Simulation summary

r2SCAN predicts that h-BN-like GaN with 12.5% Ti and 4.17% compensating vacancies on the cation sublattice, constrained to be planar (unstressed, disorder represented by a single Ga40Ti6N48 quasirandom cell) (remark: not checked against measurements) has an a of 3.324 Å and a lattice constant c of 4.645 Å.

r2SCAN+rVV10 gives h-BN-like GaN with 25% Sc substitution on the cation sublattice, layers constrained to be planar (0% biaxial strain relative to the wurtzite phase's (0001) plane, one Ga36Sc12N48 SQS cell) (remark: not checked against measurements) an a of 3.267 Å and a lattice constant c of 4.888 Å.

LDA predicts that h-BN-like AlN with 4.17% B substitution on the cation sublattice, layers constrained to be planar (-1% biaxial strain relative to the wurtzite phase's (0001) plane, one Al46B2N48 SQS cell) (remark: not checked against measurements) has an a of 3.036 Å and a lattice constant c of 4.494 Å.

LDA gives wurtzite Al0.67Sc0.33N with Ca on 2.08% of the cation sites and Si on 2.08% of the cation sites (stress-free, one quasi-random Al30Sc16SiCaN48 cell) (remark: not checked against measurements) an a of 3.253 Å and a lattice constant c of 4.932 Å.

PBEsol gives layered hexagonal (held flat) AlN with Lu on 8.33% of the cation sites (clamped to the wurtzite phase's (0001) plane at +1% biaxial strain, one quasi-random Al44Lu4N48 cell) (remark: not checked against measurements) an a of 3.196 Å and a lattice constant c of 4.417 Å.

As measured, YCoC2 (Amm2) has a = 3.54, b = 4.52, c = 6.03 Å (on the paper's own axes). PBEsol predicts that YCoC2 [Amm2] (lattice parameters a < b < c) has a lattice constant a of 3.541 Å, a b-axis length of 4.469 Å and a lattice parameter c of 5.895 Å.

PBEsol gives a cell of 16 MgO formula units in the NaCl structure with 1 Be substituting for Mg (Cm phase, (001) film biaxially strained by +1%, pseudocubic setting with a ≤ b) (remark: not checked against measurements) a lattice constant a of 4.239 Å, a cell length b of 4.239 Å, a lattice parameter c of 4.170 Å, a formula-unit volume of 18.73 Å³ and a maximum deviation from 90° of the angles between lattice vectors of 0.2 °.

PBEsol gives perovskite SrHfO3 with 1 Nb for Hf and 1 N for O in 8 formula units (lowest arrangement found, stress-free, space group P1, pseudocubic axes a ≤ b ≤ c) (remark: not checked against measurements) a lattice constant a of 4.052 Å, a cell length b of 4.059 Å, a lattice parameter c of 4.088 Å, a formula-unit volume of 67.23 Å³, an average bond angle at the anions bridging octahedra of 157.2 ° and a maximum deviation from 90° of the angles between lattice vectors of 0.3 °.